Computed values

Compound & Space group & System & Method & Remark & Result & observed \\
\hline
monoclinic Ge$_{4}$S$_{2}$SeTe & Pm, No. 6 & biaxial ε$_{∥}$ = +2%, (001) plane & DFT-LDA & - & cell volume per atom 22.4 Å³/atom & - \\
Mo2SeTe3 & P3m1 & +1% biaxial strain in the (0001) plane, other dimensions held & rev-vdW-DF2 & - & calculated VBM–CBM gap 0.49 eV & - \\
monoclinic Cd$_{2}$As$_{3}$I & C2/c, No. 15 & - & GGA-PBE & - & electron band mass 0.26 m₀ & - \\
tetragonal PbSi$_{4}$C$_{5}$ & I$\bar{4}$, No. 82 & - & GGA-PBE & - & electron band mass 0.35 m₀ & - \\
tetragonal KTi2CP & P4mm, #99 & -2.25% (110) biaxial strain, out-of-plane dimension fixed & MACE-MPA-0 (machine-learned potential) & - & E$_{strain}$ 7.974 meV per atom; average of the two in-plane principal stresses (tension taken as positive) -2.808 GPa & - \\
trigonal TaGeSi & P3$_{2}$12, No. 153 & biaxial ε$_{∥}$ = +2%, (11$\bar{2}$0) plane & r2SCAN meta-GGA & - & average DOS within approximately ±0.2 eV of the Fermi level 0.377 states/eV per atom & - \\
CsCl-type nickel monoaluminide & - & - & DFT-LDA & - & cell volume per atom 11.3 Å³/atom & volume 11.96 Å³/atom (diffraction) \\
trigonal Hf$_{2}$TiN$_{3}$ & P$\bar{3}$m1, No. 164 & biaxial ε$_{∥}$ = +3%, (0001) plane & GGA-PBE & - & lattice parameter a 3.254 Å; c lattice constant 7.490 Å; volumetric mass density 10.80 g/cm3; average distance from each atom to its closest neighbor 2.245 Å; shortest bond length from N to its first coordination sphere 2.232 Å; longest N bond length in the first coordination shell 2.301 Å & - \\
AgTlBi2O7 & I-4m2 & at 2.5 GPa & GGA-PBEsol & - & cell volume per atom 14.5 Å³/atom & - \\
monoclinic HfZrTi$_{2}$O$_{8}$ & Pm, No. 6 & +1.5% strain applied along the [010] axis & HSE06+D3(BJ) & - & calculated VBM–CBM gap 4.20 eV & - \\
rhombohedral Li$_{2}$TaNbO$_{6}$ & R3, No. 146 & (0001) in-plane biaxial strain of +2%, no out-of-plane cell relaxation & HSE06@PBE & - & calculated minimum direct energy gap 5.404 eV & - \\
trigonal Mo$_{2}$ZrVSe$_{8}$ & P$\bar{3}$m1, No. 164 & - & HSEsol & - & max. atomic spin moment m$_{s}$ 1.370 Bohr magnetons & - \\
tetragonal hafnium germanate & P$\bar{4}$2$_{1}$m, No. 113 & - & SevenNet-0 (machine-learned potential) & without LO-TO splitting & highest-frequency Γ mode without LO–TO splitting 789 cm^-1 & - \\
tetragonal YCd$_{4}$PO$_{4}$ & P4/mmm, No. 123 & biaxial ε$_{∥}$ = +0.8%, (001) plane & GGA-PBE & doubtful: the k-mesh, or the interpolation on it, may be too coarse & D(E$_{F}$) 0.013 states/eV per atom & - \\
NiAs-type PtSn & - & - & GGA-PBEsol & - & lowest optical phonon frequency at Γ (imaginary shown as negative) 76.90 cm^-1 & - \\
Ga3NPAs & P3m1 & - & GGA-PBE & - & E$_{f}$ -0.22 eV/atom & - \\